Computed values

r2SCAN meta-GGA predicts that the (010) surface of BaAg2TiS4 [I222] (10.5 Å film) has a surface formation energy of 0.28 J m-2.
DFT (PBEsol) gives a (11-20)-oriented surface of K<sub>4</sub>ZnPAs [R3m] (11.3 Å film) an electron affinity (EA) of 2.21 eV.
DFT-LDA predicts that a neutral sulfur vacancy defect (next to 1 Cd and 3 Zn) in MgCdZn<sub>2</sub>S<sub>4</sub> [P3m1] (32-atom cell) has a theoretical largest spacing between adjacent energy levels near the Fermi level of 1.599 eV and a theoretical E<sub>LUMO</sub> − E<sub>HOMO</sub> of 1.599 eV.
PW91 predicts that a (0001)-oriented surface of alpha-quartz germanium dioxide (13.4 Å film) has a surface formation energy of 0.66 J m-2.
r2SCAN meta-GGA gives the (110) surface of chalcopyrite CuGaS2 [I-42d] (7.5 Å film) an ionization energy of 5.47 eV.
HSE06@PBE gives the (11-20) surface of ZnSiN2 [R3m] (7.6 Å film) an electron affinity (EA) of 3.90 eV.
PET-OMAD-S (machine-learned potential) predicts that a (110)-oriented surface of orthorhombic tridymite (silica) [C222<sub>1</sub>] (13.1 Å film) has a surface formation energy of 1.80 J m-2. Experiment gives SiO2 (amorphous) a mean surface energy of 0.27 J/m² (surface enthalpy).
DFT (PBEsol) gives a neutral Sc vacancy (site 1 of 4) in Sc4InAlN6 [Cm] (36-atom cell) an average nearest-neighbor outward relaxation at the defect site of 0.117 angstrom and a largest displacement magnitude among host-lattice atoms of 0.162 angstrom.
DFT (PBE) gives a (100)-oriented surface of BaTeS<sub>2</sub> [P-42<sub>1</sub>m] (7.2 Å film) a theoretical smallest valence-to-conduction band gap at the same k-point of 1.538 eV.
optB88-vdW predicts that A15 Cr<sub>3</sub>Ge has a density of states N(E) averaged over approximately E<sub>F</sub> ± 0.4 eV of 0.801 states/eV per atom.
PET-MAD-S 1.6 (machine-learned potential) predicts that rocksalt sodium fluoride has a Hill shear modulus of 34.13 GPa, a VRH Young's modulus of 84.46 GPa, an elastic stiffness constant C<sub>11</sub> of 118.9 GPa, an elastic stiffness constant C<sub>12</sub> of 20.85 GPa, an elastic stiffness constant C<sub>44</sub> of 26.69 GPa and a Poisson's ratio (Voigt–Reuss–Hill average) of 0.237. Experimentally, NaF (Fm-3m) has a shear modulus of 30.7 GPa, a Young's modulus of 77 GPa (cubic, polycrystal, 293 K), a C11 of 97 GPa (NaCl type, single crystal, 300 K), a C12 of 24.3 GPa (villiaumite, single crystal, 298 K), a C44 of 28 GPa (300 K) and a Poisson's ratio of 0.24 (cubic, 293 K, polycrystal average from single-crystal data).
DFT (PBE) predicts that nickel incorporated on the platinum sublattice in half-Heusler yttrium platinum bismuthide (1 in 8) (remark: doubtful: it includes the strain energy of another functional's geometry) has an energy of substitution of 1.13 eV.
DFT (PBEsol) gives a (001)-oriented surface of orthorhombic NaO<sub>4</sub>Cl (7.1 Å film) a surface formation energy of 0.10 J m-2.
PBEsol+D3 gives zinc-blende GaP [F-43m] an average volume per atom of 20.3 Å3/atom. In the lab, it shows a volume of 20.24 Å³/atom (diffraction).
DFT-LDA predicts that selenium incorporated on the arsenic sublattice in InGa<sub>2</sub>AsSb<sub>2</sub> [P3m1] (1 in 4) has a density of states N(E) averaged over approximately E<sub>F</sub> ± 0.4 eV of 0.137 states/eV per atom.
DFT (PBE) predicts that a two-dimensional crystal of 2H-tungsten ditelluride (1 layer) (remark: doubtful: it includes the strain energy of another functional's geometry) has a heat of formation of 0.06 eV/atom.
SevenNet-0 (machine-learned potential) predicts that hafnium incorporated on the titanium sublattice in TiCrB<sub>4</sub> [P6/mmm] (1 in 4) has an energy of substitution of 0.54 eV.
DFT (PBEsol) gives Ga<sub>2</sub>B<sub>4</sub>N<sub>3</sub>P<sub>3</sub> [Cm] a D<sub>calc</sub> of 3.294 g/cm^3, a mean distance to the closest neighbouring atom of 1.649 angstrom, a cell length a of 14.51 angstrom, a unit cell dimension b of 2.895 angstrom, a unit-cell edge length c of 9.121 angstrom and an angle β between the conventional lattice vectors a and c of 123.3 degrees.
LAK gives calcium incorporated on the lanthanum sublattice in LaBC [I4mm] (1 in 8) (remark: doubtful: it includes the strain energy of another functional's geometry) an energy of substitution of 1.87 eV.
PBE+D3(BJ) predicts that Sb<sub>4</sub>SeS<sub>3</sub>Te<sub>2</sub> [Pm] has an average volume per atom of 26.7 Å3/atom.
HSE06@PBE predicts that SnGe<sub>2</sub>Si<sub>21</sub> [Cmm2] has a theoretical energy gap of 0.70 eV.
DFT (PBE) gives a (100)-oriented surface of tantalum arsenide [I4<sub>1</sub>md] (6.9 Å film) a WF of 4.78 eV.
DFT-LDA gives InGaS3 [R3c] (remark: doubtful: the gap is so narrow that the bands may be inverted) a conduction-band effective mass of 0.06 mₑ.
rev-vdW-DF2 predicts that a two-dimensional crystal of SnWS<sub>4</sub> has a density of states N(E) averaged over approximately E<sub>F</sub> ± 0.4 eV of 0.317 states/eV per atom.
PET-OMat-S (machine-learned potential) predicts that a (10-10)-oriented surface of hexagonal close-packed strontium (14.5 Å film) has a surface formation energy of 0.28 J m-2.
r2SCAN+D3(BJ)-ATM predicts that lithium niobate [C2/c] (remark: doubtful: it includes the strain energy of another functional's geometry) has a heat of formation of -2.76 eV/atom. In the lab, LiNbO3 (rhombohedral, R3c) shows a formation enthalpy of -1342 kJ/mol (powder, 298 K, oxide melt solution calorimetry with thermochemical cycle).
HSE06@PBE gives a (010)-oriented surface of orthorhombic cadmium stannate (5.0 Å film) an electron affinity (EA) of 4.66 eV.
MACE-MPA-0 (machine-learned potential) gives a neutral oxygen vacancy defect (next to 2 Cu) in Ag<sub>3</sub>Cu<sub>5</sub>O<sub>4</sub> [Cm] (24-atom cell, from the pure elements) an E<sub>form</sub> of 1.97 eV.
r2SCAN meta-GGA gives ordered In<sub>0.5</sub>Ga<sub>0.5</sub>N [Cm] a cell length a of 12.38 angstrom, a unit cell dimension b of 3.352 angstrom and a unit-cell edge length c of 8.017 angstrom.
HSE06@PBE predicts that a (010)-oriented surface of ordered Ge<sub>0.5</sub>Sn<sub>0.5</sub>O<sub>2</sub> [Cmmm] (6.6 Å film) has a theoretical smallest valence-to-conduction band gap at the same k-point of 2.879 eV.
DFT (PBEsol) predicts that body-centered cubic potassium has a D<sub>calc</sub> of 0.948 g/cm^3. In the lab, K (Im-3m) shows a density of 870 kg/m³ (bcc, 293 K).
rigid-ion Morse (force field) gives Zn<sub>2</sub>SnGeO<sub>6</sub> [R3] an average volume per atom of 10.4 Å3/atom.